Calculated properties

monoclinic Cu7 Y3 Zn2 in C2/m, zirconium atom occupying an yttrium lattice site (16-fold site), substitution level 1/9; PET-OMat-S (machine-learned potential); substitution energy E_sub: 0.45 eV
cubic Mn1 O6 Sr2 Zr1 in Fm-3m; HSE06 (remark: not the ground state); computed largest gap near EF: 3.356 eV; computed E_gap (HOMO-LUMO): 3.356 eV; largest on-site spin moment: 2.705 μ_B
Ta4CN3 in P-6m2, As substituting for N (site 1 of 2), 1 in 12; PBEsol; near-Fermi-level density of states (DOS, window half-width ≈ 0.4 eV): 0.361 states/eV per atom
tetragonal Ir4 Ni1 Rh4 in I4/mmm; r²SCAN; cell length a: 8.044 Å; lattice parameter c: 3.784 Å; crystal density: 16.80 g/cc; average nearest-neighbor distance: 2.660 Å; minimum interatomic distance: 2.655 Å
orthorhombic Au1 Ba2 Se1 in Pmmn; r²SCAN; V/N: 37.0 Å³/atom
trigonal S2 Se4 Ti1 Zr2 in P3m1, niobium atom occupying a zirconium lattice site (next to 6 Se), substitution level 1/8; rVV10; near-Fermi-level density of states (DOS, window half-width ≈ 0.4 eV): 0.373 states/eV per atom
MgY2Ag, (110) film, about 10 Å thick, with Au for the outermost Ag; HSE06; near-Fermi-level density of states (DOS, window half-width ≈ 0.2 eV): 0.776 states/eV per atom
orthorhombic CrSCl (chromium thiochloride) in Pmmn, neutral sulfur antisite on the chlorine site, simulation box of 24 atoms; PBEsol+DMFT; long-time d-shell moment in the paramagnet (maximum over sites): 3.130 μ_B; largest instantaneous d-electron local moment: 3.329 μ_B
rhombohedral Al1 Mo3 Nb3 Pt1 in R3; rev-vdW-DF2; near-Fermi-level density of states (DOS, window half-width ≈ 0.4 eV): 1.054 states/eV per atom
Ag3PS4 in Pmn21, Au substituting for P, 1 in 4; r²SCAN; ⟨d⟩ from the doped site to its 4 NNs: 2.386 Å; change in average atomic volume: -0.536 %
tetragonal Ag2 Ta3(110) surface in I4/mmm, 9.5 Å thick; HSE06; computed Eg: 0.00 eV
orthorhombic ordered GaSe0.75S0.25 in Pmc21, neutral missing gallium atom (site 2 of 4), simulation box of 32 atoms; rVV10 (remark: doubtful: the moment doesn't fit the electron count, so bands are partly filled on this k-mesh); computed largest gap near EF: 0.597 eV; computed E_gap (HOMO-LUMO): 0.000 eV
tetragonal Ag3 Cu4(100) surface in I4/mmm, 4.2 Å thick; HSE12s (remark: doubtful); vacuum work function: 4.04 eV
monoclinic Au1 Cu4 Sn1 in C2; HISS; V/N: 14.5 Å³/atom
monoclinic ordered Sc0.375In0.375Ga0.25N in C2/m, neutral gallium antisite on the indium site (site 1 of 2), pure-element reservoirs, 48-atom supercell; PET-OMat-S (machine-learned potential); ΔEf: -0.72 eV
tetragonal Ga8 Mg2 Pd1 in P4/mmm, neutral palladium antisite on the magnesium site, simulation box of 33 atoms; PBEsol; near-Fermi-level density of states (DOS, window half-width ≈ 0.4 eV): 0.360 states/eV per atom
orthorhombic Ca1 Ga2 Ge2 Sr2(010) surface in Immm, 11.6 Å thick; r²SCAN-L (remark: doubtful: it includes the strain energy of another functional's geometry); γ_surf: 0.90 J m-2
monoclinic Ba3 La1 O4(010) surface in C2/m, 3.8 Å thick; HSE06; vacuum work function: 2.19 eV
tetragonal Mg1 Ni4 Sc5(110) surface in P4/mmm, 4.5 Å thick; SevenNet-0 (machine-learned potential); γ_surf: 1.02 J m-2
trigonal ordered GaTe0.5Se0.5 in P3m1, neutral missing selenium atom (site 3 of 3), simulation box of 36 atoms; PBE0; computed largest gap near EF: 1.250 eV; computed E_gap (HOMO-LUMO): 1.250 eV; vs experiment: GaTe0.5Se0.5 (alloy, monoclinic, C2/m): band gap = 1.8 eV (nanostructure, photoluminescence)
rhombohedral Ni1 Sb1 Sn1 in R-3m, indium atom occupying a tin lattice site, dopant: In, 25%; r²SCAN; cell length a: 4.466 Å; lattice parameter c: 21.49 Å; ⟨d⟩ from the doped site to its 4 NNs: 2.738 Å; change in average atomic volume: -0.925 %
trigonal Nb2 Ru1 in P-3m1; r²SCAN; near-Fermi-level density of states (DOS, window half-width ≈ 0.4 eV): 0.527 states/eV per atom
orthorhombic F8 Ni2 Sr1 Zn1 in Cmmm; PBEsol; G_Hill: 28.57 GPa; Young's modulus (Voigt–Reuss–Hill average): 77.81 GPa; largest on-site spin moment: 1.676 μ_B; polycrystalline Poisson's ratio ν (Hill average): 0.362; polycrystalline longitudinal sound velocity: 5.400 km/s; transverse acoustic velocity vT in polycrystalline form: 2.514 km/s
orthorhombic P2 Ru3 Ti1 in Pmc21; HSE06; near-Fermi-level density of states (DOS, window half-width ≈ 0.4 eV): 0.170 states/eV per atom